Computed values

When pyrophanite (MnTiO3) [R-3] is calculated with rVV10 (remark: without LO-TO splitting), the highest Γ-point phonon frequency is 616 cm^-1. As measured, MnTiO3 (R-3) has a highest zone-centre phonon of 684 cm⁻¹ (ilmenite, ceramic, 300 K, Raman spectroscopy).